Computed values

Calculations on GeSb2P2I2 [R3m] with DFT-PBE yield an electronic DOS in a window of about ±0.2 eV centered on the Fermi energy of 0.579 states/eV per atom.
With WC, we obtain for TiMo3CN3 [P3m1] an electronic DOS in a window of about ±0.2 eV centered on the Fermi energy of 0.579 states/eV per atom.
Calculations on Zr2InC MAX phase [P63/mmc] with vdW-DF-cx yield an electronic DOS in a window of about ±0.2 eV centered on the Fermi energy of 0.290 states/eV per atom.
With LAK, we obtain for CePtGa3 [I-4m2] (remark: doubtful) an electronic DOS in a window of about ±0.2 eV centered on the Fermi energy of 0.503 states/eV per atom and a spin polarization near the Fermi level of 27.11 %.
With PBEsol+D3, we obtain for rhombohedral Sb [R-3m] (+6.75% shear strain between [0001] and [1-100]) (remark: doubtful: the k-mesh, or the interpolation on it, may be too coarse) an electronic DOS in a window of about ±0.2 eV centered on the Fermi energy of 0.139 states/eV per atom.
Calculations on ZrCuAl2 [P4/nmm] with DFT-r2SCAN yield an electronic DOS in a window of about ±0.2 eV centered on the Fermi energy of 0.381 states/eV per atom.
With DFT-PBEsol, we obtain for ZrWMo2N4 [P2/m] (-2% equibiaxial strain in (010)) an electronic DOS in a window of about ±0.2 eV centered on the Fermi energy of 0.427 states/eV per atom, an energy relative to the unstrained structure of 18.36 meV/atom and a mean in-plane normal stress in the tension-positive convention of -14.00 GPa.
With DFT-PBEsol, we obtain for WPb2 [P6_222] an electronic DOS in a window of about ±0.2 eV centered on the Fermi energy of 0.700 states/eV per atom.
Calculations on W2MoTaN4 [P3m1] (under uniaxial strain of -2.4% in the [1-100] direction) with DFT-PBEsol yield an electronic DOS in a window of about ±0.2 eV centered on the Fermi energy of 0.311 states/eV per atom, an energy relative to the unstrained structure of 10.39 meV/atom and an axial stress under uniaxial loading (tensile positive) of -13.95 GPa.
Calculations on TiTaO4 [P-4m2] (at a pressure of 8 GPa) with DFT-PBEsol yield an electronic DOS in a window of about ±0.2 eV centered on the Fermi energy of 0.734 states/eV per atom, a spin polarization near the Fermi level of 80.16 % and a largest atomic spin magnetic moment of 0.655 μB.
With DFT (LDA), we obtain for copper(II) chloride (CuCl2) [Pnnm] ((010)-plane biaxial strain: -3%, cell clamped out of plane) an electronic DOS in a window of about ±0.2 eV centered on the Fermi energy of 0.911 states/eV per atom and a largest atomic spin magnetic moment of 0.000 μB. Experiment gives unstrained CuCl2 (monoclinic layered, C2/m) an ordered moment of 0.5 μB (for Cu, 2 K, neutron powder diffraction).
With DFT-PBEsol, we obtain for KHg2 [Imma] (+2.4% strain along [100], no Poisson relaxation) an electronic DOS in a window of about ±0.2 eV centered on the Fermi energy of 0.529 states/eV per atom.
Calculations on 1T-TaSe2 [P-3m1] with rev-vdW-DF2 yield an electronic DOS in a window of about ±0.2 eV centered on the Fermi energy of 0.516 states/eV per atom and a mean Fermi velocity ⟨vF⟩ of 5.301 10⁵ m/s.
With DFT-PBEsol, we obtain for RhCo3Pt [R3m] (+1.6% biaxial strain in the (0001) plane, other dimensions held) an electronic DOS in a window of about ±0.2 eV centered on the Fermi energy of 1.288 states/eV per atom, a spin polarization near the Fermi level of -35.09 %, a largest atomic spin magnetic moment of 1.824 μB, an energy relative to the unstrained structure of 10.97 meV/atom and a mean in-plane normal stress in the tension-positive convention of 8.985 GPa.
With DFT-PBE, we obtain for V3Sb2 [R-3m] (-1% equibiaxial strain in (0001)) an electronic DOS in a window of about ±0.2 eV centered on the Fermi energy of 0.839 states/eV per atom, an energy relative to the unstrained structure of 3.249 meV/atom and a mean in-plane normal stress in the tension-positive convention of -2.903 GPa.
Calculations on LiLaPbP2 [Pmmm] (-2.25% equibiaxial strain in (001)) with PBE+D3(BJ) yield an electronic DOS in a window of about ±0.2 eV centered on the Fermi energy of 0.288 states/eV per atom.